Formula & Space group & System & Theory & Remark & Result & expt. \\
\hline
CuTiGe & Pnma & - & r²SCAN & - & unit-cell edge length a 6.265 angstrom; cell parameter along the b axis 3.798 angstrom; unit-cell edge length c 7.247 angstrom; D_calc 7.090 g cm⁻³; average nearest-neighbor distance 2.470 angstrom; smallest interatomic separation 2.380 angstrom & - \\
Au3Sn2Sb2 & C2/m & Ag substituting for Au (7-fold site), 1 in 12 & r²SCAN & - & unit-cell edge length a 12.92 angstrom; cell parameter along the b axis 4.420 angstrom; unit-cell edge length c 7.212 angstrom; average distance from the dopant site to its 7 nearest neighbors 2.879 angstrom; change in average atomic volume 0.125 % & - \\
strontium orthogermanate & #14 & Rb at the Sr position (8-fold site), 1 in 8 & HSE06 & - & unit-cell edge length a 5.896 angstrom; cell parameter along the b axis 7.306 angstrom; unit-cell edge length c 11.43 angstrom; average distance from the dopant site to its 8 nearest neighbors 2.893 angstrom; change in average atomic volume 4.190 % & - \\
Fe5Pt2Rh & #139 & Pd at the Rh position, 1 in 4 & PBEsol & - & unit-cell edge length a 5.271 angstrom; unit-cell edge length c 7.346 angstrom; average distance from the dopant site to its 12 nearest neighbors 2.636 angstrom; change in average atomic volume 0.444 % & - \\
Ba3In2O6 & #139 & Lu at the Ba position (8-fold site), 1 in 9 & r²SCAN & - & unit-cell edge length a 4.206 angstrom; unit-cell edge length c 21.00 angstrom; average distance from the dopant site to its 8 nearest neighbors 2.458 angstrom; change in average atomic volume -3.108 % & - \\
CNbTa3 & #2 & - & r²SCAN & - & unit-cell edge length a 3.197 angstrom; cell parameter along the b axis 5.125 angstrom; unit-cell edge length c 9.883 angstrom & - \\
N7V3Zr4 & #160 & S at the N position (site 7 of 7), 4.76% S & r²SCAN & doubtful: the cells may be in different spin or electronic states, so their differences needn't come from the stated change & unit-cell edge length a 3.206 angstrom; change in average atomic volume 5.213 % & - \\
TiMoSe2Te2 & P3m1 & P substituting for Se (site 4 of 4), 1 in 12 & r²SCAN+rVV10 & - & unit-cell edge length a 3.522 angstrom; unit-cell edge length c 26.75 angstrom; average distance from the dopant site to its 3 nearest neighbors 2.413 angstrom; change in average atomic volume -0.263 % & - \\
Bi2CuZr6 & #189 & Pb at the Bi position, 25% Pb & r²SCAN & - & unit-cell edge length a 7.833 angstrom; unit-cell edge length c 3.798 angstrom; average distance from the dopant site to its 9 nearest neighbors 3.055 angstrom; change in average atomic volume -0.092 % & - \\
chalcopyrite silver indium telluride & - & Bi at the Ag position, 1 in 8 & r²SCAN & - & unit-cell edge length a 6.607 angstrom; unit-cell edge length c 12.98 angstrom; average distance from the dopant site to its 4 nearest neighbors 3.070 angstrom; change in average atomic volume 3.870 % & - \\
In3Pt2 & #164 & Cr at the In position (6-fold site), 1 in 18 & PBEsol & - & unit-cell edge length a 4.527 angstrom; unit-cell edge length c 5.514 angstrom; average distance from the dopant site to its 6 nearest neighbors 2.741 angstrom; change in average atomic volume -0.785 % & - \\
N8Sc7Y & #225 & - & r²SCAN & - & unit-cell edge length a 9.106 angstrom & - \\
Ga3AlP4 & I212121 & Pb substituting for Al, 1 in 4 & r²SCAN & - & unit-cell edge length a 5.508 angstrom; cell parameter along the b axis 5.508 angstrom; unit-cell edge length c 22.02 angstrom; average distance from the dopant site to its 4 nearest neighbors 2.651 angstrom; change in average atomic volume 2.641 % & - \\
TiTaMoRu & F-43m & W substituting for Mo, 1 in 8 & r²SCAN & - & unit-cell edge length a 6.291 angstrom; average distance from the dopant site to its 8 nearest neighbors 2.731 angstrom; change in average atomic volume 0.089 % & - \\
FeIr18Sn17 & #160 & - & PBEsol & - & unit-cell edge length a 11.88 angstrom; unit-cell edge length c 16.77 angstrom & - \\
Cu8Mg3Sr & #156 & Ni at the Cu position (next to 6 Cu, 3 Mg and 3 Sr), 1 in 24 & r²SCAN & - & unit-cell edge length a 5.018 angstrom; unit-cell edge length c 8.384 angstrom; average distance from the dopant site to its 12 nearest neighbors 2.785 angstrom; change in average atomic volume -0.502 % & - \\
Cr3Si-type Nb3Si & - & Re at the Nb position, 1 in 24 & r²SCAN & - & unit-cell edge length a 5.083 angstrom; average distance from the dopant site to its 14 nearest neighbors 2.929 angstrom; change in average atomic volume -0.872 % & - \\
GaIn7P7Sb & #8 & - & r²SCAN & - & unit-cell edge length a 27.52 angstrom; cell parameter along the b axis 4.190 angstrom; unit-cell edge length c 7.270 angstrom & - \\
AgCs2NbS4 & #70 & - & HSE06 & - & unit-cell edge length a 5.996 angstrom; cell parameter along the b axis 14.44 angstrom; unit-cell edge length c 25.05 angstrom; D_calc 3.644 g cm⁻³; average nearest-neighbor distance 2.648 angstrom; average distance from Ag to its 4 nearest neighbors 2.557 angstrom & a = 5.947, b = 14.09, c = 24.605 Å (diffraction, on the paper's own axes) \\
CdPb5Se3Te3 & #156 & S at the Te position (site 3 of 3), 1 in 12 & r²SCAN & - & unit-cell edge length a 4.418 angstrom; unit-cell edge length c 21.65 angstrom; average distance from the dopant site to its 6 nearest neighbors 3.066 angstrom; change in average atomic volume -1.079 % & - \\
Cd2O8Si2Sn & #12 & - & r²SCAN & - & unit-cell edge length a 13.26 angstrom; cell parameter along the b axis 3.077 angstrom; unit-cell edge length c 10.04 angstrom & - \\
GeNaO5Sb & #15 & S at the O position (site 2 of 3), 1 in 20 & HSE06 & - & unit-cell edge length a 6.939 angstrom; cell parameter along the b axis 8.988 angstrom; unit-cell edge length c 7.360 angstrom; average distance from the dopant site to its nearest neighbor 2.132 angstrom; change in average atomic volume 3.941 % & - \\
V9Ir & C2/m & - & PBEsol & - & unit-cell edge length a 12.51 angstrom; cell parameter along the b axis 4.207 angstrom; unit-cell edge length c 5.123 angstrom; D_calc 8.346 g cm⁻³; average nearest-neighbor distance 2.518 angstrom; lattice parameter β (conventional cell) 106.2 degrees & - \\
AlAs4GaIn2 & #38 & - & r²SCAN & - & unit-cell edge length a 4.156 angstrom; cell parameter along the b axis 8.310 angstrom; unit-cell edge length c 11.82 angstrom; D_calc 5.095 g cm⁻³; average nearest-neighbor distance 2.515 angstrom; average distance from In to its 4 nearest neighbors 2.622 angstrom & - \\